* hexagonal MoSi2C3 (space group P63mc, #186): PBEsol+DMFT calculated band gap 0.00 eV
* tetragonal InRh2NiC (space group P4/mmm, #123): SCAN+rVV10 density of states within about 0.2 eV of the Fermi level 0.572 states/eV per atom
* tetragonal CdSnZn2Te4 (space group I-4, #82): PET-OMat-S (machine-learned potential) (remark: doubtful: the cell is unstable against strain in DFT) elastic constant C44 8.01 GPa, Poisson's ratio (Hill average) 0.408, longitudinal speed of sound in a polycrystal 2.891 km/s, transverse speed of sound in a polycrystal 1.137 km/s, elastic Debye temperature 117.2 K
* cubic Ba2TiPbO6 (space group Fm-3m, #225): DFT (r2SCAN) mean electron mass 0.37 electron masses
* trigonal NbSn3S8 (space group P-3m1, #164): HISS+SOC density of states within about 0.4 eV of the Fermi level 0.249 states/eV per atom
* cubic Fe3Ge (space group Pm-3n, #223): DFT (r2SCAN) spin polarisation near the Fermi level -37.18 %, largest spin moment on one atom 2.801 μB [measured: Fe3Ge (Pm-3m): ordered moment = 2.2 μB (for Fe, by magnetisation measurements)]
* triclinic Fr2AgAu5S4 (space group P-1, #2): PET-MAD-S 1.6 (machine-learned potential) (remark: doubtful: it relaxed to a cell whose proportions differ from the given one's by over 8%) energy of formation -0.56 eV per atom
* triclinic MgZnSi2Sb3P (space group P1, #1): hybrid DFT (HSE06) calculated smallest direct gap 1.337 eV
* orthorhombic Mn3Co5RuBi3 (space group Imm2, #44): hybrid DFT (HSE06) calculated band gap 0.00 eV
* hexagonal RbY2CsS4 (space group P-6m2, #187): PBEsol+SOC (remark: without LO-TO splitting) top optical phonon 305 cm⁻¹
* delafossite PdCoO2, under 5 GPa pressure: DFT (PBEsol) density of states within about 0.2 eV of the Fermi level 0.149 states/eV per atom, Drude plasma energy (mean over directions) 3.675 eV, Drude plasma energy (in the basal plane) 4.496 eV, resistivity times mean free path, ρλ (mean over directions) 22.30 10⁻¹⁶ Ω m², resistivity times mean free path, ρλ (in the basal plane) 14.91 10⁻¹⁶ Ω m², mean Fermi velocity 5.531 10⁵ m/s [measured: PdCoO2 (R-3m) at ambient pressure: plasma energy = 4.09 eV (single crystal, in the basal plane, Drude fit to the optical conductivity), plasma energy = 4.13 eV (in the basal plane, Drude-Lorentz fit to infrared conductivity)]
* MoPt2-type WPt2, +1% equibiaxial strain in (001): hybrid DFT (HSE06) volume 15.2 Å³ per atom